Task: estimate the LDA result for the face-centered cubic ruthenium (1 1 0) surface (13.2 Å slab).
Answer: D(E) averaged from about 0.2 eV below to about 0.2 eV above EF 1.137 states/eV per atom

Q: What does PBE give for a free-standing 2D crystal of WSSe (remark: doubtful)?
A: The ionization potential (IP) is 5.06 eV.

Q: What does PBE give for the (110) surface of LiI [Fm-3m] (10.6 Å film)?
A: The surface formation energy is 0.18 J m⁻².

Task: estimate the LDA result for cubic silver [Im-3m].
Answer: cell volume per atom 16.2 Å³/atom
Experiment gives Ag (Fm-3m) a volume of 16.87 Å³/atom (diffraction).

Q: What does PBE give for the orthorhombic Ni2Cu3 (0 0 1) surface [Immm] (19.0 Å slab)?
A: The surface formation energy is 2.30 J m⁻².

Q: What does PBE+D3 give for orthorhombic aluminum phosphide [Imm2] (at a (110) biaxial strain of +0.8%)?
A: The theoretical maximum bandgap in the neighbourhood of the Fermi energy is 1.548 eV and the theoretical E_LUMO − E_HOMO is 1.548 eV.
Experiment gives unstrained AlP (zincblende, F-43m) a band gap of 2.43 eV (300 K, indirect).

Task: estimate the PBEsol result for the (11-20) surface of Ti2SeS [P-6m2] (8.2 Å film).
Answer: D(E) averaged from about 0.2 eV below to about 0.2 eV above EF 0.882 states/eV per atom

Q: What does PBEsol give for the tetragonal PbSn4Se5 (1 0 0) surface [I4/mmm] (4.2 Å slab)?
A: The mean nearest-neighbour (NN) spacing is 2.760 Å, the z_max − z_min of the slab's atomic positions is 2.202 Å and the minimum nearest-neighbour distance is 2.748 Å.

Q: What does MACE-MPA-0 (machine-learned potential) give for trigonal SrMg2FeH8 [P-3m1]?
A: The cell volume per atom is 9.6 Å³/atom.

Q: What does WC give for the tetragonal FeCo2Ni (1 0 0) surface [I-4m2] (3.5 Å slab) (remark: doubtful: it includes the strain energy of another functional's geometry)?
A: The surface formation energy is 3.15 J m⁻².

Q: What does PBE give for the (11-20) surface of Cd3SSeTe [P3m1] (8.8 Å film)?
A: The surface formation energy is 0.21 J m⁻².

Task: estimate the r2SCAN result for substitutional silicon on the gallium site (Si_Ga) (site 1 of 3) in orthorhombic Ga5Al2Sb7 [Imm2] (on 1 of 10 sublattice sites) (remark: doubtful).
Answer: substitution energy 1.56 eV

Q: What does r2SCAN give for the tetragonal CaPd2Ge2 (1 0 0) surface [I4/mmm] (8.7 Å slab) (remark: doubtful: it includes the strain energy of another functional's geometry)?
A: The surface formation energy is 1.07 J m⁻².

Q: What does PBEsol give for the wolframite-type scandium tantalate (0 0 1) surface (10.3 Å slab)?
A: The ionization potential (IP) is 6.76 eV.

Q: What does r2SCAN give for trigonal MgCdZn4O6 [P3]?
A: The theoretical electronic band gap is 1.36 eV.

Q: What does LAK give for the (11-20) surface of Cd5S2SeTe2 [R3m] (6.5 Å film)?
A: The ionization potential (IP) is 5.77 eV.